Simulation summary

ordered In₀.₅Ga₀.₅Sb (space group Pmn2₁, orthorhombic) by r²SCAN (remark: without LO-TO splitting) -> highest Γ-point phonon frequency 209 cm^-1
CSi3 (space group P-3m1) by PET-OMAD-S (machine-learned potential) (remark: without LO-TO splitting) -> highest Γ-point phonon frequency 731 cm^-1
CsHF (space group C2/m, monoclinic) by r²SCAN (remark: without LO-TO splitting) -> highest Γ-point phonon frequency 4234 cm^-1
RbK₂Br₃ (space group P3̄m1, trigonal) by GGA-PBEsol (remark: without LO-TO splitting) -> highest Γ-point phonon frequency 144 cm^-1
MnCo2 (space group Fd-3m) by SevenNet-0 (machine-learned potential) (remark: without LO-TO splitting) -> highest Γ-point phonon frequency 393 cm^-1
Mg3IrNi2In3 (space group P-62m) by MACE-MPA-0 (machine-learned potential) (remark: without LO-TO splitting) -> highest Γ-point phonon frequency 288 cm^-1
RhPdZnAl (space group P4mm, tetragonal), uniaxial ε_[110] = +3%, ε⊥ = 0 by r²SCAN (remark: without LO-TO splitting) -> highest Γ-point phonon frequency 317 cm^-1
Ta5NbC4 (space group P4/m), at 1.5 GPa by GGA-PBEsol (remark: without LO-TO splitting) -> highest Γ-point phonon frequency 569 cm^-1
TaNb₂W₂Mo (space group Cmmm, orthorhombic) by HSE (remark: without LO-TO splitting) -> highest Γ-point phonon frequency 236 cm^-1
HfZrTiS₆ (space group P3m1, trigonal), uniaxial strain ∥ [112̄0]: -0.75% by PET-OMat-S+D3(BJ) (machine-learned potential) (remark: without LO-TO splitting) -> highest Γ-point phonon frequency 363 cm^-1
SrCaCd2 (space group Fm-3m), on the lattice of SrCaAg2 by PET-MAD-S 1.6 (machine-learned potential) (remark: without LO-TO splitting) -> highest Γ-point phonon frequency 175 cm^-1
Zn₃V₂O₈ (space group P1̄, triclinic) by HSE (remark: without LO-TO splitting) -> highest Γ-point phonon frequency 943 cm^-1
Cs₂HgSnS₄ (space group C2, monoclinic) by r²SCAN (remark: without LO-TO splitting) -> highest Γ-point phonon frequency 363 cm^-1
LiCu₂Si (space group Fm3̄m, cubic) by GGA-PBEsol (remark: without LO-TO splitting) -> highest Γ-point phonon frequency 448 cm^-1
Be₂CdZn₃Te₆ (space group P3m1, trigonal) by PET-OMat-S (machine-learned potential) (remark: without LO-TO splitting) -> highest Γ-point phonon frequency 474 cm^-1
MgYSn₂ (space group P4/mmm, tetragonal), +2.25% [001]/[110] shear strain by HISS (remark: without LO-TO splitting) -> highest Γ-point phonon frequency 213 cm^-1
SbP3O4F4 (space group P1) by rVV10 (remark: without LO-TO splitting) -> highest Γ-point phonon frequency 915 cm^-1
tetragonal BaWO₄, +1.2% [110]/[001] shear strain by PET-OMat-S (machine-learned potential) (remark: without LO-TO splitting) -> highest Γ-point phonon frequency 869 cm^-1; vs measured: unstrained BaWO4 (scheelite, I41/a): highest zone-centre phonon 926 cm⁻¹ (single crystal, 300 K, Raman scattering)
NaBO2 (space group I-42d) by GGA-PBEsol (remark: without LO-TO splitting) -> highest Γ-point phonon frequency 961 cm^-1
2H-WSe2 (space group P63/mmc) by rev-vdW-DF2 (remark: without LO-TO splitting) -> highest Γ-point phonon frequency 300 cm^-1; vs measured: highest zone-centre phonon 310 cm⁻¹ (resonant Raman scattering)
Sr2Ca4TeSe5 (space group C2) by r²SCAN (remark: without LO-TO splitting) -> highest Γ-point phonon frequency 228 cm^-1
At2Br (space group C2) by rVV10 (remark: without LO-TO splitting) -> highest Γ-point phonon frequency 148 cm^-1
Sn₂Ge₄SeTe₅ (space group P3m1, trigonal) by GGA-PBEsol (remark: without LO-TO splitting) -> highest Γ-point phonon frequency 169 cm^-1
In₂SnTe (space group I4̄2d, tetragonal) by r²SCAN (remark: without LO-TO splitting) -> highest Γ-point phonon frequency 195 cm^-1
Mg₃Y₃IrSi₂ (space group P6̄2m, hexagonal) by PET-OMat-S (machine-learned potential) (remark: without LO-TO splitting) -> highest Γ-point phonon frequency 307 cm^-1
LaAg₂GeSi (space group I4mm, tetragonal), -1.2% equibiaxial strain in (001) by HISS (remark: without LO-TO splitting) -> highest Γ-point phonon frequency 369 cm^-1
2H-TaSe2 (space group P63/mmc), +0.8% uniaxial strain along [1-100] by rev-vdW-DF2 (remark: without LO-TO splitting) -> highest Γ-point phonon frequency 257 cm^-1
Hf₂ZrS₄Te₂ (space group P3m1, trigonal), at 1 gigapascals by rVV10 (remark: without LO-TO splitting) -> highest Γ-point phonon frequency 307 cm^-1
TiWC2 (space group R3m) by r²SCAN (remark: without LO-TO splitting) -> highest Γ-point phonon frequency 755 cm^-1
zircon-type LuVO4 (space group I41/amd), +1.6% biaxial strain in the (001) plane by SevenNet-0+D3(BJ) (machine-learned potential) (remark: without LO-TO splitting) -> highest Γ-point phonon frequency 869 cm^-1; vs measured: unstrained LuVO4 (I41/amd): highest zone-centre phonon 900 cm⁻¹ (single crystal, polarized micro-Raman spectroscopy)
LaLu₂Ga₂ (space group I4/mmm, tetragonal) by HSE (remark: without LO-TO splitting) -> highest Γ-point phonon frequency 215 cm^-1
VNi₅ (space group Cmmm, orthorhombic) by GGA-PBEsol (remark: without LO-TO splitting) -> highest Γ-point phonon frequency 289 cm^-1